InSiSe₃ [R3̄] was studied in r2SCAN+rVV10, where its net magnetic moment μ equals 0.00 Bohr magnetons per atom. TmMgSn [I4/mmm] was studied in r²SCAN (remark: 4f moments left out), where its net magnetic moment μ equals 0.00 Bohr magnetons per atom. Within HSE06, Ba₂AcBiO₆ [I4/m] is found to have an E_f of -2.34 eV/atom. Cr2AsP3 [P21] was studied in r²SCAN, where its ρ equals 4.78 g/cm^3, its energy relative to competing phases equals 37 meV per atom and its cohesive energy equals 3.70 eV/atom. Within r²SCAN, NbVB₄ [Immm] is found to have an elastic shear modulus of 230 GPa and a modulus of elasticity of 539 GPa. Within r²SCAN, IrAu₃Be₂ [P4/mmm] is found to have a net magnetic moment μ of 0.00 Bohr magnetons per atom. Si2ON2 [Cmc21] was studied in AFQMC on cohesion (with the RPA's size correction), where its auxiliary-field QMC cohesive energy E_coh equals 6.23 eV/atom and its fraction of the cohesive energy due to electron correlation equals 34 %. Within r2SCAN0, RbB₂F₇ [Imm2] is found to have an E_f of -3.22 eV/atom. LiNi₃AlO₅ [C2/m] was studied in r2SCAN+U, where its max. atomic moment equals 1.69 μB, its spontaneous magnetization equals 0.00 T and its FM stabilisation energy against the most favourable competing order equals -63 meV per magnetic atom. TcCuAl₂ [Fm3̄m] was studied in r²SCAN, where its ρ equals 6.72 g/cm^3, its energy relative to competing phases equals 124 meV per atom, its cohesive energy equals 4.63 eV/atom and its density of states at the Fermi energy equals 0.52 per eV per atom. Within PBE, beta-silver bismuth selenide is found to have a theoretical band-gap energy of 0.17 eV. In the lab, AgBiSe2 (P-3m1) shows a band gap of 0.6 eV (at an unstated temperature). Ce3Pd3Bi4 [I-43d] was studied in r²SCAN (remark: the magnetic order is undecided), where its max. atomic moment equals 0.91 μB, its spontaneous magnetization equals 0.00 T, its magnitude of the spin polarization at the Fermi level equals 2 % and its FM stabilisation energy against the most favourable competing order equals -6 meV per magnetic atom. Within r2SCAN+U, MnUO₄ (manganese uranate) [Imma] is found to have a net magnetic moment μ of 0.83 Bohr magnetons per atom. NiAs-type PtSn was studied in rev-vdW-DF2, where its cell volume per atom equals 20.5 Å³/atom. Experimentally, PtSn (P63/mmc) has a volume of 19.91 Å³/atom (diffraction). Within r²SCAN, Sr₂Fe₃O₆Br [Fmm2] is found to have a net magnetic moment μ of 0.00 Bohr magnetons per atom. Within LDA against the same mixture, ReTcB₄ [Pmmn] (compare: mixture) is found to have a formation energy with respect to competing phases (LDA) of -3 meV per atom. Within r²SCAN, Zr₆TiFe₁₄Co₈ [Fm3̄m] is found to have a cell volume per atom of 13.8 Å³/atom. Within r²SCAN, TiFe5 [F-43m] is found to have a ρ of 7.10 g/cm^3, an energy relative to competing phases of 5 meV per atom, a cohesive energy of 4.77 eV/atom and a density of states at the Fermi energy of 0.41 per eV per atom. CuMnF4 [P-1] was studied in r²SCAN, where its cell volume per atom equals 12.1 Å³/atom. Within r2SCAN+U fit to orders, FeSbO₄ (iron(III) antimonate) [Pnc2] (transition: Néel) is found to have a T_N^MF (total-energy mapping) of 301 K, a Curie-Weiss temperature from energy mapping of -352 K, a spin-wave bandwidth from exchange constants fitted to magnetic orderings of 33 meV and a spin-wave velocity vsw from exchange constants fitted to different magnetic orders of 13.8 km/s. Within r²SCAN, LiMgMnH6 [I-4m2] is found to have an E_f of -0.15 eV/atom. Within r2SCAN+U, MnNbF₆ [Fm3̄m] is found to have a ρ of 3.17 g/cm^3 and an energy relative to competing phases of 7 meV per atom. AlSbTe [Cmc2₁] was studied in r2SCANh, where its net magnetic moment μ equals 0.00 Bohr magnetons per atom. CoCrO₄ (cobalt(II) chromate) [I4̄] was studied in r2SCAN+U, where its cell volume per atom equals 20.1 Å³/atom. Measurements on CoCrO4 (Cmcm) find a volume of 11.92 Å³/atom (diffraction).